Q: What does r2SCAN+rVV10 give for tetragonal RbAlTe2 (space group I4/mcm)?
A: The V/N is 33.7 Å3/atom.

Q: What does r²SCAN give for hexagonal Ca2Pb3V3O12F (space group P6_3/m) (no spin)?
A: The V/N is 14.6 Å3/atom.

Task: estimate the r²SCAN result for Ni7Pt4Te (space group I4/mmm).
Answer: V/N 14.3 Å3/atom

Q: What does r²SCAN give for tetragonal MnFe3BAs2 (space group P4_2/m)?
A: The V/N is 12.5 Å3/atom.

Q: What does r2SCAN+rVV10 give for BaSe3S4 (space group P3)?
A: The V/N is 27.8 Å3/atom.

Task: estimate the r2SCAN+rVV10 result for tetragonal Ta2Sn (space group P4/nmm).
Answer: V/N 19.1 Å3/atom

Task: estimate the r2SCAN+U+rVV10 result for orthorhombic KVO3 (potassium metavanadate) (space group Pbcm).
Answer: V/N 15.2 Å3/atom
In experiments on KVO3 (Pbcm), the volume is 15.87 Å³/atom (diffraction).

Task: estimate the r²SCAN result for rhombohedral SrHfP2 (space group R-3m).
Answer: V/N 22.7 Å3/atom